Simulation summary

Q: What does PBEsol give for La2CoAlO6 (space group P4/mmm)?
A: The calculated energy band gap is 0.00 eV.

Q: What does PBEsol give for TiMgO3 (space group C2/m, No. 12) (+4.5% biaxial (001) strain at constant perpendicular cell length)?
A: The strain energy is 42.04 meV/atom and the mean in-plane normal stress in the tension-positive convention is 12.14 GPa.

Task: estimate the PBE0@PBE result for Cd4Zn2SeTe5 (space group Pmm2, No. 25) ((010) plane strained biaxially by +2.4%).
Answer: calculated direct band gap 1.839 eV

Q: What does MACE-MPA-0 (machine-learned potential) give for SrHf3O6 (space group P4/mmm)?
A: The formation energy is -2.90 eV per atom.

Q: What does LDA give for CdNiY2Mg (space group Cmmm, No. 65) (constrained to the MgY2NiCu lattice)?
A: The density of electronic states g(E) within roughly 0.2 eV on either side of the Fermi level is 0.885 states/eV per atom.

Q: What does r²SCAN give for PbZrBa2O6 (space group P4/mmm, No. 123) (remark: doubtful: it includes the strain energy of another functional's geometry)?
A: The formation energy is -2.79 eV per atom.

Q: What does LAK give for CoFe3 (space group Pm-3m, No. 221) (constrained to the Fe3Pt lattice)?
A: The density of electronic states g(E) within roughly 0.2 eV on either side of the Fermi level is 0.718 states/eV per atom, the avg. Fermi velocity vF is 3.783 10⁵ m/s, the spin polarization near EF is -56.96 % and the largest atomic spin magnetic moment is 3.163 μB.

Q: What does SevenNet-l3i5 (machine-learned potential) give for HfSiO4 (space group F-43m, No. 216) (remark: without LO-TO splitting)?
A: The ω_max(Γ) is 1053 cm-1.
Experimentally, HfSiO4 (I41/amd) has a highest zone-centre phonon of 1022 cm⁻¹ (powder, Raman spectroscopy).

Q: What does PBEsol give for La3Si2N3O4 (space group I-4m2, No. 119) (constrained to the La3Ti2N3O4 lattice)?
A: The calculated energy band gap is 1.50 eV.

Q: What does PBEsol give for Nb3Hf2CN4 (space group Cm, No. 8) (shear strain of +3% between the [001] and [010] directions)?
A: The mean NN distance is 2.170 Å, the shortest N–neighbor distance in the first coordination shell is 2.154 Å and the distance from nitrogen to the furthest atom in its first coordination sphere is 2.367 Å.

Task: estimate the PBE result for NaP (space group P4/mmm).
Answer: V/N 17.7 Å³/atom
In experiments on NaP (P212121), the volume is 21.60 Å³/atom (diffraction).

Task: estimate the PBE+D3(BJ) result for wurtzite AlAs (+3% biaxial (0001) strain at constant perpendicular cell length) (remark: without LO-TO splitting).
Answer: ω_max(Γ) 344 cm-1
Experimentally, unstrained AlAs (zinc blende, F-43m) has a highest zone-centre phonon of 363 cm⁻¹ (Raman).

Q: What does PBE give for Mn2Pt3C (space group P4332)?
A: The formation energy is 0.09 eV per atom.

Q: What does PBE give for CsSrBrCl2 (space group P4/mmm)?
A: The formation energy is -2.27 eV per atom.

Q: What does PBEsol give for CdZnSeTe (space group R3m) (on the lattice of MgZnSeTe)?
A: The lowest q = 0 optical phonon frequency ν_opt (minus sign if imaginary) is 34.61 cm-1.

Task: estimate the SevenNet-0+D3(BJ) (machine-learned potential) result for ZnHgI4 (space group P-4m2).
Answer: V/N 37.8 Å³/atom